Calculated properties

PBEsol gives a (110) film of GaAs (about 8 Å thick, with Sb for the outermost As) a theoretical Eg^dir of 0.876 eV.

PBEsol gives AlInGa₄As₆ [Cm] a theoretical Eg^dir of 0.460 eV.

HSE06 predicts that the (001) facet of PtSnS [P2₁3] (12.2 Å thick film) has a theoretical Eg^dir of 0.487 eV.

PBE0@PBE gives the (001) facet of TlCl [Fm3̄m] (9.8 Å thick film) a theoretical Eg^dir of 4.510 eV. In the lab, bulk TlCl (Pm-3m) shows a smallest direct gap of 3.42 eV.

PBE+D3(BJ) gives the (110) facet of thortveitite-type In₂Si₂O₇ (10.4 Å thick film) a theoretical Eg^dir of 2.427 eV.

LAK gives a sheet of InTe [R3m] (number of layers: 3) a theoretical Eg^dir of 1.323 eV. In experiments on InTe (P63/mmc), the band gap is 1.8 eV (film, 2 layers, scanning tunnelling spectroscopy).

revPBE predicts that the (010) facet of MgLa₂TiO₆ [P2₁/c] (11.1 Å thick film) has a theoretical Eg^dir of 3.052 eV.

HSE06 gives a (11-20) film of AlSb (with a thickness of about 11 Å) a theoretical Eg^dir of 1.942 eV.

PBE0@PBE gives the (112̄0) facet of CdZnTe₂ [R3m] (9.0 Å thick film) a theoretical Eg^dir of 2.902 eV.

HSE06@PBE predicts that ZnSiN2 [R-3m] has a theoretical Eg^dir of 4.245 eV.

LDA predicts that the (11-20) surface of Hg2Zn3S5 [R3m] (7.8 Å film) has a theoretical Eg^dir of 1.460 eV.

LDA predicts that the (112̄0) facet of MgCd₂SeTe₂ [P3m1] (6.8 Å thick film) has a theoretical Eg^dir of 1.624 eV.